Simulation summary

## BiSbAs2 in Pm, No. 6, neutral Sb-on-Bi antisite defect, 32-atom cell
OFR2 results
D(E) averaged from about 0.4 eV below to about 0.4 eV above EF: 0.149 states/eV per atom

## ZrTa2WC4 in I-4m2, No. 119
PET-MAD-S 1.6 (machine-learned potential) results
remark: without LO-TO splitting
highest optical phonon frequency at Γ: 649 cm⁻¹

## Na2LaSbTeS3 in Pm, No. 6
r2SCAN results
bulk modulus B: 37 GPa

## FeNiGa2 in P4/mmm, No. 123
LDA results
D(E) averaged from about 0.4 eV below to about 0.4 eV above EF: 0.588 states/eV per atom

## NbCuAl(100) surface in I4mm, No. 107, 5.7 Å film
HSE06 results
calculated energy gap: 0.00 eV

## TaW2MoSe8 in P-6m2, No. 187, neutral Se monovacancy (site 1 of 4), 36-atom cell
GFN1-xTB (tight binding) results
D(E) averaged from about 0.4 eV below to about 0.4 eV above EF: 0.338 states/eV per atom

## Tl2MnCl2Br4 in I4/mmm, No. 139, neutral Cl-on-Mn antisite defect, 36-atom cell, from the pure elements
HSE06 results
remark: doubtful: it includes the strain energy of another functional's geometry
E_form: 7.62 eV

## SrZnSn2 in P21/m, Ga substituting for Zn, 25% Ga
r2SCAN+SOC results
D(E) averaged from about 0.4 eV below to about 0.4 eV above EF: 0.222 states/eV per atom

## Mg2LaSi2 in I4/mmm, No. 139, neutral Mg monovacancy, 25-atom cell
mBEEF results
D(E) averaged from about 0.4 eV below to about 0.4 eV above EF: 0.449 states/eV per atom

## ZnO(001) surface in Pnma, No. 62, 7.8 Å film
HSEsol results
ionization potential (IP): 6.32 eV
lab value: ZnO (P63mc): ionisation energy = 7.3 eV (n-type, photoelectric emission)

## rhombohedral perovskite BiAlO3, Ir at the Bi position, 12.5% Ir
HSE06 results
calculated widest band gap in the vicinity of the Fermi level: 3.570 eV
calculated electronic gap between occupied and empty levels: 3.570 eV

## Cd2GeSiP4 in I-4, No. 82, S at the P position, 1 in 20
PET-OMat-S (machine-learned potential) results
energy of substitution: -0.12 eV

## LaRh2B2N in I4/mmm, No. 139, neutral La monovacancy, 30-atom cell
r2SCAN+SOC results
D(E) averaged from about 0.4 eV below to about 0.4 eV above EF: 0.203 states/eV per atom

## YLuTa2O8 in C2, No. 5, Mo at the Ta position (site 1 of 2), 1 in 4
r2SCAN results
cell length a: 6.956 Å
unit cell dimension b: 10.92 Å
c-axis length: 5.048 Å
average of the 4 shortest interatomic distances from the doping site: 1.879 Å
atomic volume change ΔΩ/Ω0: -0.162 %

## ordered Mg0.25Zn0.75O in Cmmm, No. 65, Sn at the Zn position (site 2 of 2), 1 in 12
GW (G0W0@r2SCAN) results
calculated widest band gap in the vicinity of the Fermi level: 1.711 eV
calculated electronic gap between occupied and empty levels: 1.711 eV
lab value: Mg0.25Zn0.75O (alloy, P63mc): band gap = 3.83 eV (film, optical absorption)

## Sc4C3 in I-43d, No. 220
HSE06 results
VRH Poisson's ratio: 0.242
longitudinal wave velocity of the polycrystalline aggregate: 7.598 km s⁻¹
transverse wave speed cT in a polycrystalline solid: 4.435 km s⁻¹
θD^el: 618.1 K

## YNi4GaAl2(10-10) surface in R-3m, No. 166, 4.6 Å film
HSEsol results
remark: doubtful: it includes the strain energy of another functional's geometry
surface energy per unit area: 1.82 J/m2

## Zr2W2C3 in R-3m, No. 166
PET-OMat-S (machine-learned potential) results
formation energy: -0.52 eV/atom

## Ti2PtS4Se2 in Cm, No. 8
MS-PBEl results
remark: doubtful
harmonic mean of the directional hole effective masses: 0.468 m_e

## L12 PdCu3, Y at the Pd position, 1 in 8
PBEsol results
D(E) averaged from about 0.4 eV below to about 0.4 eV above EF: 0.362 states/eV per atom

## Pb3Mn3P2TeO14 in P321, No. 150, Ge at the P position, 1 in 4
PBEsol results
remark: not the ground state
total spin magnetic moment of the cell: 29 μ_B
highest spin magnetic moment among all atomic sites: 4.069 μ_B

## WMo2Co2 in I4mm
HSE12 results
D(E) averaged from about 0.2 eV below to about 0.2 eV above EF: 0.386 states/eV per atom
spin polarization near the Fermi level: -9.73 %
highest spin magnetic moment among all atomic sites: 1.811 μ_B

## CaLaSi2 in Cmcm, No. 63
r2SCAN+D3(BJ) results
formation energy: -0.72 eV/atom

## Cs6Na3Ir3O2Cl16 in P1, No. 1, close pair
HSE06 results
cell length a: 9.764 Å
unit cell dimension b: 10.07 Å
c-axis length: 9.724 Å
closest separation of the O atom pair: 2.808 Å

## Sr2CuP2O8 in C2/m, No. 12, neutral native O interstitial, 26-atom cell
HSE06 results
remark: not the ground state
calculated electronic gap between occupied and empty levels: 3.383 eV
total spin magnetic moment of the cell: 2 μ_B
highest spin magnetic moment among all atomic sites: 0.778 μ_B

## NaCl-type TmAs
PBEsol+SOC results
D(E) averaged from about 0.2 eV below to about 0.2 eV above EF: 4.360 states/eV per atom
highest spin magnetic moment among all atomic sites: 1.346 μ_B
maximum magnitude of the site-projected orbital moment: 2.424 μ_B

## Ir3Co in P-6m2, No. 187, Al at the Co position, 1 in 9
r2SCAN results
cell length a: 2.703 Å
c-axis length: 8.596 Å
average of the 12 shortest interatomic distances from the doping site: 2.669 Å
atomic volume change ΔΩ/Ω0: 0.368 %

## Hf2Au3(110) surface in I4/mmm, No. 139, 7.3 Å film
PET-OMat-S (machine-learned potential) results
surface energy per unit area: 1.28 J/m2

## Pb4O7Br in Imm2, close pair
r2SCAN+D3(BJ) results
remark: doubtful: it includes the strain energy of another functional's geometry
energy of the pair relative to the two isolated defects: 1.309 eV

## ordered Sr0.8Ca0.2Te in I4/mmm, No. 139, neutral Sr monovacancy (site 2 of 2), 30-atom cell
DD-RSH-CAM results
remark: doubtful: the moment doesn't fit the electron count, so bands are partly filled on this k-mesh
calculated widest band gap in the vicinity of the Fermi level: 1.637 eV
calculated electronic gap between occupied and empty levels: 0.000 eV
total spin magnetic moment of the cell: 1.25 μ_B
highest spin magnetic moment among all atomic sites: 0.632 μ_B

## Ag4ZnIn2 in C2/m, No. 12
r2SCAN+D3(BJ)-ATM results
formation energy: 0.02 eV/atom

## Ga3B5N4As4 in Cm, No. 8, neutral As-on-Ga antisite defect (next to 2 N), 32-atom cell
r2SCAN+rVV10 results
D(E) averaged from about 0.4 eV below to about 0.4 eV above EF: 0.087 states/eV per atom